Calculated properties

BaRh₃In₂ (P6/mmm) / r²SCAN / ⟨V_Bader⟩(Ba): 25.3 Å3 / ⟨V_Bader⟩(Rh): 21.8 Å3 / ⟨V_Bader⟩(In): 17.7 Å3
CaPt₃B (P6̄m2) / r²SCAN / DOS at EF: 0.14 per eV per atom
CaAu₂Sn (Fm3̄m) / r²SCAN / closest Au–Sn contact distance: 3.04 angstrom / closest Ca–Au contact distance: 3.04 angstrom
Na₂CrF₈ (C2/m) / HSE06 / size of the largest magnetic moment inside any chromium atomic sphere: 0.85 μB / size of the largest magnetic moment inside any fluorine atomic sphere: 0.48 μB
KNa₃TcO₅ (C2/m) / r²SCAN / valence-band separation Ev1 − Ev2 within the VBM spin channel: 0.00 eV
CePd₂Ge (Pnma) / r²SCAN / per-atom electron population of the occupied Ge(4s) states: 1.4 / EF-referenced center of mass of the occupied Ge 4s partial DOS: -9.16 eV / per-atom electron population of the occupied Ge(4p) states: 2.9 / EF-referenced center of mass of the occupied Ge 4p partial DOS: -3.21 eV
NiCu4Au (C2/m) / r²SCAN / interband imaginary permittivity ε″ at 3 eV: 9.1 / interband imaginary permittivity ε″ at 5 eV: 5.5
YTa6Cl18 (R-3) / r2SCAN+rVV10 / per-atom electron population of the occupied Y(4d) states: 1.6 / per-atom electron population of the occupied Ta(5d) states: 3.5 / Ta 5d-band center vs. VBM (occupied states): -3.43 eV / per-atom electron population of the occupied Cl(3p) states: 5.3 / Cl 3p-band center vs. VBM (occupied states): -4.68 eV
stannite-type CuZn₂GaSe₄ / r²SCAN / r²SCAN bandgap excluding SOC: 1.04 eV
LaCu3Fe4O12 (Im-3) / r2SCAN+U / EFG asymmetry parameter η at the Fe site: 0.00 / electric field gradient Vzz at O: -8.62 ×10²¹ V/m² / EFG asymmetry parameter η at the O site: 0.91 / unsigned quadrupole coupling constant (QCC) of O: 5.34 MHz / highest O NQR frequency: 1.43 MHz
Tl₂U₃O₈(TeO₃)₂ (P1̄) / r²SCAN / per-atom electron population of the occupied O(2p) states: 4.6 / O 2p-band center vs. VBM (occupied states): -2.42 eV
Mg2Co2P (P4/mbm) / r²SCAN / (ρλ)_max (worst transport axis): 48.6 ×10⁻¹⁶ Ω m²
LiPaTiO₅ (C2/c) / HSE06 / calculated band-gap energy: 5.08 eV
LiNp₂VO₈ (Cmmm) / HSE06 / calculated Eg (direct): 0.97 eV
Ni3PtCu (C2/m) / r²SCAN / DOS at EF: 0.90 per eV per atom
Ba₅Mg₄Ag₄ (I4/m) / r²SCAN / free-carrier plasma frequency: 2.72 eV / rms Fermi velocity ⟨v_F²⟩^(1/2): 3.51 ×10⁵ m/s / resistivity–mean free path product (ρλ): 25.5 ×10⁻¹⁶ Ω m² / lowest Drude plasma frequency: 2.27 eV / largest intraband plasma frequency: 3.46 eV / resistivity × MFP along the best axis: 17.6 ×10⁻¹⁶ Ω m²
Ca₅LaGa₆ (Cmmm) / r²SCAN / free-carrier plasma energy without interband screening: 4.76 eV / minimum Drude plasma frequency over polarization directions: 4.30 eV / lowest volume plasmon energy Ep: 11.28 eV / −ε′/ε″ (633 nm): 0.53 / solar absorptance of an opaque sample: 35 % / luminous transmittance T_lum for a 10 nm thin film: 29 %
CaYPd₂Si₄ (Amm2) / r²SCAN / G: 43.9 GPa / Young's modulus: 116 GPa / Poisson's ratio: 0.32 / theoretical density: 5.18 g cm⁻³ / bulk modulus under hydrostatic loading: 107 GPa / universal anisotropy index (5G_V/GR + KV/KR − 6): 0.46
FePd15Sn4 (P4/mmm) / r²SCAN / calculated band-gap energy: 0.00 eV
CsMnTiBr₆ (C2) / r2SCAN+U+rVV10 / closest Ti–Br contact distance: 2.59 angstrom / closest Mn–Br contact distance: 2.66 angstrom / closest Cs–Br contact distance: 3.56 angstrom
Sc₅Te (Cm) / r²SCAN / electric field gradient Vzz at Te: -19.4 ×10²¹ V/m² / EFG asymmetry parameter η at the Te site: 0.28
VO2 (C2/m) / r2SCAN+U / magnetisation μ0M: 0.35 T
TiTaPt₂ (P4/mmm) / r²SCAN / average QTAIM charge of Ti: 1.40 e / average QTAIM charge of Ta: 1.18 e / average QTAIM charge of Pt: -1.29 e
ordered BiSeI₀.₅Br₀.₅ (P3m1) / r2SCAN+rVV10 / CBM effective mass: 0.46 m₀
SrTiGeO₅ (C2/c) / r²SCAN / energy separation ΔE to the next valence band: 0.00 eV
Eu₃Cu₈Sn₄ (P6₃mc) / r²SCAN / density of states at the Fermi level with spin-orbit coupling: 0.70 per eV per atom
MgSc₂Zr₃N₆ (C2/m) / r²SCAN / Fermi-level DOS projected onto Sc 3d orbitals (per eV per Sc atom): 0.32 / Fermi-level DOS projected onto Zr 4d orbitals (per eV per Zr atom): 0.41 / Fermi-level DOS projected onto N 2p orbitals (per eV per N atom): 0.078
Sr2Zn3 (Cmce) / r²SCAN / hyperbolic window width: 0.00 eV / average interband ε₂ between 800 and 2500 nm: 42
NdCuSi (P63/mmc) / r²SCAN / free-carrier plasma frequency: 2.89 eV / rms Fermi velocity ⟨v_F²⟩^(1/2): 3.84 ×10⁵ m/s / resistivity–mean free path product (ρλ): 27.7 ×10⁻¹⁶ Ω m² / lowest Drude plasma frequency: 1.56 eV / largest intraband plasma frequency: 3.36 eV / resistivity × MFP along the best axis: 21.3 ×10⁻¹⁶ Ω m²
Mg₂Ir₂Si₃ (C2/m) / r²SCAN / interband imaginary permittivity ε″ at 0.5 eV: 29 / interband imaginary permittivity ε″ at 0.75 eV: 32 / interband imaginary permittivity ε″ at 1 eV: 19 / interband imaginary permittivity ε″ at 1.25 eV: 19 / interband imaginary permittivity ε″ at 1.5 eV: 17 / interband imaginary permittivity ε″ at 2 eV: 11
magnesium telluride (R3m) / GW (G₀W₀@r2SCAN) / calculated Eg (direct): 4.15 eV / renormalisation factor Z at the valence-band maximum: 0.79 / spectral weight of the quasiparticle peak at the CBM: 0.81 / calculated electronic band gap Eg with SOC included: 3.89 eV / calculated smallest direct gap including spin–orbit coupling (SOC): 3.89 eV; vs experiment: MgTe (F-43m): band gap = 3.67 eV (2 K); MgTe (phase not stated): band gap = 3.6 eV
Sc₄Ni₂RhGa (R3̄m) / r²SCAN / average QTAIM charge of Sc: 1.51 e / average QTAIM charge of Ni: -1.32 e / average QTAIM charge of Rh: -1.99 e / average QTAIM charge of Ga: -1.41 e